Calculated properties

Task: estimate the r2SCAN+rVV10 on rescaled PBEsol geometries result for the (335) surface of NiSi2 (fluorite structure, unreconstructed, terrace ending in a whole Si-Ni-Si layer, vicinal to (111), second lowest-energy edge termination in PBEsol at midway chemical potentials, whose least coordinated atom is Si with 5 neighbours, with 1 more Si atom per period than the crystal and its terraces would have) (remark: not checked against measurements).
Answer: work function 4.76 eV

Q: What does RPBE on rescaled PBEsol geometries give for the (5 1̄ 1) face of NiAl (Pm3̄m) (unreconstructed, vicinal to Al-ended (100), lowest-energy edge termination in PBEsol at midway chemical potentials, whose least coordinated atom is Al with 7 neighbours, with 1 fewer Al atom per period than the crystal and its terraces would have) (remark: not checked against measurements)?
A: The work function is 4.05 eV.

Q: What does RPBE give for W(110) surface alloy with 25 at.% Al in the outermost layer (remark: the added element's arrangement is assumed)?
A: The work function is 4.56 eV.

Task: estimate the RPBE//rev-vdW-DF2 result for the Rh₂Si(001) surface (Pnma) (outer planes as cut: Rh/Rh/Si/Rh at depths of 0.0/0.8/1.5/1.7 Å, axes: 5.5 × 3.9 × 7.4 Å) (remark: not checked against measurements).
Answer: work function 4.50 eV

Task: estimate the r2SCAN result for the TaC(111) surface (Fm3̄m) (15.5 Å slab, with a stepped cut in a cell of 6.31 × 6.31 Å at 60°).
Answer: work function (the lower of its 2 distinct values) 2.24 eV and work function (the higher of its 2 distinct values) 5.02 eV

Q: What does optB88-vdW//rev-vdW-DF2 give for the (10-13) surface of VSi2 (P6222) (outer planes as cut: Si/V2/Si/Si2 at depths of 0.0/0.3/0.7/1.0 Å) (remark: not checked against measurements)?
A: The work function is 4.25 eV.
In experiments on VSi2 (P6222), the work function is 3.2 eV (298 K).

Q: What does rev-vdW-DF2 give for the TiSi(111) surface (Pnma) (outer planes as cut: Si/Ti/Si/Ti at depths of 0.0/0.6/0.8/1.0 Å, axes: 6.5 × 3.6 × 5.0 Å) (remark: not checked against measurements)?
A: The work function is 4.59 eV.

Task: estimate the RPBE result for Mo(110) surface alloy with 25 at.% Co in the outermost layer (remark: the added element's arrangement is assumed).
Answer: work function 4.27 eV

Q: What does LDA on rescaled PBEsol geometries give for the (3 3 -1) surface of RuAl (Pm-3m) (unreconstructed, vicinal to (110), lowest-energy edge termination in PBEsol at midway chemical potentials, whose least coordinated atom is Al with 7 neighbours, with 0.5 more Al atoms per period than the crystal and its terraces would have) (remark: not checked against measurements)?
A: The work function is 4.87 eV.

Q: What does r2SCAN+rVV10//rev-vdW-DF2 give for the (201) surface of IrSi (Pnma) (outer planes as cut: Si/Si/Ir/IrSi at depths of 0.0/0.4/0.7/0.9 Å, axes: 5.6 × 3.3 × 6.3 Å) (remark: not checked against measurements)?
A: The work function is 4.88 eV.
In experiments on IrSi (Pnma), the work function is 5.08 eV (photoemission in UHV).

Q: What does RPBE//rev-vdW-DF2 give for the Ni₂Si(101) surface (Pnma) (outer planes as cut: Ni/Ni/Ni/Si at depths of 0.0/0.3/0.4/0.7 Å, axes: 5.0 × 3.7 × 7.0 Å) (remark: not checked against measurements)?
A: The work function is 4.57 eV.
As measured, Ni2Si (Pnma) has a work function of 4.94 eV.

Q: What does r2SCAN+rVV10//rev-vdW-DF2 give for the RhAl(210) surface (Pm3̄m) (outer planes as cut: Rh/Al/Rh/Al at depths of 0.0/0.7/1.3/2.0 Å) (remark: not checked against measurements)?
A: The work function is 4.36 eV.

Q: What does r2SCAN+rVV10 give for Ta(110) surface alloy with 25 at.% Al in the outermost layer (remark: the added element's arrangement is assumed)?
A: The work function is 4.56 eV.

Task: estimate the PBEsol result for Cu(100) with Ni in a quarter of its top layer (remark: the added element's arrangement is assumed).
Answer: work function 4.77 eV

Task: estimate the RPBE//rev-vdW-DF2 result for the (100) surface of WSi2 (I4/mmm) (axes: 3.2 × 3.2 × 7.9 Å) (remark: not checked against measurements).
Answer: work function 4.84 eV
Experimentally, WSi2 (I4/mmm) has a work function of 4.7 eV (300 K).

Q: What does r2SCAN+rVV10 on rescaled PBEsol geometries give for the (775) surface of Ir (Fm-3m) (unreconstructed, vicinal to (111)) (remark: not checked against measurements)?
A: The work function is 5.42 eV.
In experiments on Ir (fcc, Fm-3m), the work function is 5.27 eV.

Task: estimate the RPBE//rev-vdW-DF2 result for the Mo₅Si₃(100) surface (I4/mcm) (outer planes as cut: Mo2Si2/Mo2/Si2/Mo2 at depths of 0.0/0.7/1.6/2.2 Å, axes: 9.7 × 9.7 × 4.9 Å) (remark: not checked against measurements).
Answer: work function 4.64 eV

Q: What does RPBE//rev-vdW-DF2 give for the WAl₅(101̄1) surface (P6₃22) (outer planes as cut: W/Al/W/Al at depths of 0.0/0.3/0.6/0.9 Å) (remark: not checked against measurements)?
A: The work function is 3.82 eV.

Task: estimate the rev-vdW-DF2 result for the ZrSi₂(010) surface (Cmcm) (outer planes as cut: Si/Zr/Si2/Zr at depths of 0.0/0.8/2.9/5.0 Å, axes: 3.7 × 14.8 × 3.7 Å) (remark: not checked against measurements).
Answer: work function 4.41 eV
When ZrSi2 (Cmcm) is measured, the work function is 4.1 eV.

Q: What does rev-vdW-DF2 give for the CoSi(110) surface (P2₁3) (outer planes as cut: CoSi/Co/Co/CoSi at depths of 0.0/0.7/0.9/1.6 Å) (remark: not checked against measurements)?
A: The work function is 4.80 eV.
Experimentally, CoSi (P213) has a work function of 4.87 eV (polycrystal).

Q: What does optB88-vdW//rev-vdW-DF2 give for the (110) surface of Al3Ti (I4/mmm) (outer planes as cut: Al2/AlTi/Al2/AlTi at depths of 0.0/1.4/2.7/4.1 Å, axes: 3.8 × 3.8 × 8.6 Å) (remark: not checked against measurements)?
A: The work function is 4.30 eV.

Q: What does r2SCAN+rVV10 on rescaled PBEsol geometries give for the CoSi₂(553) surface (fluorite structure, unreconstructed, terrace ending in a whole Si-Co-Si layer, vicinal to (111), second lowest-energy edge termination in PBEsol at midway chemical potentials, whose least coordinated atom is Si with 4 neighbours, with 1 more Si atom per period than the crystal and its terraces would have) (remark: not checked against measurements)?
A: The work function is 5.28 eV.

Task: estimate the PBEsol result for graphene.
Answer: work function 4.31 eV

Q: What does RPBE//rev-vdW-DF2 give for the RhSi(011) surface (Pnma) (outer planes as cut: Rh2/Si2/Si2/Rh2 at depths of 0.0/0.7/1.8/2.5 Å, axes: 5.6 × 3.1 × 6.4 Å) (remark: not checked against measurements)?
A: The work function is 4.24 eV.